How well do first-principles methods describe Sm7VO4Se8 (Pbam)?

Volume: calculated: r2SCAN 22.05 Å³/atom | expt.: 21.67 Å³/atom (diffraction)